In the lab, unstrained SnSb (phase not stated) shows a density of 6.94 g/cm³.
Task: estimate the GGA-PBE result for tin antimonide (SnSb) in P4/mmm ([110] axis strained uniaxially by +0.75%).
Answer: unit-cell edge length a 3.088 Å, cell parameter along the c axis 6.230 Å, ρ 6.721 g/cm^3, average nearest-neighbor distance ⟨d_NN⟩ 3.088 Å, smallest first-neighbour distance of antimony 3.088 Å and maximum first-shell bond length around antimony 3.115 Å

Task: estimate the rVV10 result for Ni11Ge2Te4 in P4mm.
Answer: unit-cell edge length a 3.759 Å, cell parameter along the c axis 19.20 Å, ρ 7.962 g/cm^3, average nearest-neighbor distance ⟨d_NN⟩ 2.531 Å, smallest first-neighbour distance of nickel 2.516 Å and maximum first-shell bond length around nickel 2.705 Å

Task: estimate the GGA-PBEsol result for Co3NiSi8 in C2/m (+1% equibiaxial strain in (001)).
Answer: unit-cell edge length a 12.62 Å, lattice parameter b 3.800 Å, cell parameter along the c axis 6.460 Å, ρ 5.019 g/cm^3, average nearest-neighbor distance ⟨d_NN⟩ 2.300 Å and smallest first-neighbour distance of nickel 2.328 Å

Q: What does GGA-PBEsol give for BeHg2Zn in P21 ([001] axis strained uniaxially by -1%)?
A: The unit-cell edge length a is 4.719 Å, the lattice parameter b is 4.824 Å, the cell parameter along the c axis is 6.300 Å, the ρ is 11.18 g/cm^3, the average nearest-neighbor distance ⟨d_NN⟩ is 2.432 Å and the smallest first-neighbour distance of beryllium is 2.363 Å.

Q: What does PBE+D3(BJ) give for MoReS3Se in P3m1?
A: The unit-cell edge length a is 3.211 Å, the cell parameter along the c axis is 12.01 Å, the ρ is 7.078 g/cm^3 and the average nearest-neighbor distance ⟨d_NN⟩ is 2.417 Å.

Q: What does GGA-PBE give for Ba2HfPbO6 in P4/mmm (+1% equibiaxial strain in (001))?
A: The unit-cell edge length a is 4.314 Å, the cell parameter along the c axis is 8.478 Å, the ρ is 7.960 g/cm^3, the average nearest-neighbor distance ⟨d_NN⟩ is 2.297 Å, the smallest first-neighbour distance of barium is 3.009 Å and the maximum first-shell bond length around barium is 3.051 Å.

Task: estimate the r²SCAN result for InCuO in C2/c (at 2.5 GPa).
Answer: unit-cell edge length a 6.859 Å, lattice parameter b 6.146 Å, cell parameter along the c axis 10.25 Å, ρ 6.242 g/cm^3 and average nearest-neighbor distance ⟨d_NN⟩ 1.989 Å

In experiments on Ba2CoMoO6 (Fm-3m), a = 8.088 Å (295 K, powder X-ray diffraction).
Q: What does r²SCAN give for Ba2CoMoO6 in Fm-3m?
A: The unit-cell edge length a is 8.057 Å, the ρ is 6.675 g/cm^3, the average nearest-neighbor distance ⟨d_NN⟩ is 2.135 Å, the smallest first-neighbour distance of molybdenum is 1.937 Å and the maximum first-shell bond length around molybdenum is 1.937 Å.

Task: estimate the GGA-PBEsol result for an ultrathin sheet of WMo2S6.
Answer: unit-cell edge length a 3.142 Å, lattice parameter b 16.33 Å, average nearest-neighbor distance ⟨d_NN⟩ 2.392 Å, out-of-plane distance between the outermost atoms 3.127 Å, smallest first-neighbour distance of molybdenum 2.390 Å and maximum first-shell bond length around molybdenum 2.400 Å

Task: estimate the GGA-PBE result for ordered In0.75Ga0.25N in Cm (+2.4% equibiaxial strain in (001)).
Answer: unit-cell edge length a 13.13 Å, lattice parameter b 3.568 Å, cell parameter along the c axis 5.995 Å, ρ 6.368 g/cm^3, average nearest-neighbor distance ⟨d_NN⟩ 2.092 Å and smallest first-neighbour distance of indium 2.143 Å

Q: What does GGA-PBE give for Lu4MnGa12 in Im-3m?
A: The unit-cell edge length a is 8.532 Å.

Task: estimate the r²SCAN result for RuIrO4 in P-421m (+3% biaxial strain in the (110) plane).
Answer: unit-cell edge length a 4.530 Å, cell parameter along the c axis 6.485 Å, ρ 8.927 g/cm^3, average nearest-neighbor distance ⟨d_NN⟩ 1.978 Å, smallest first-neighbour distance of oxygen 1.931 Å and maximum first-shell bond length around oxygen 2.057 Å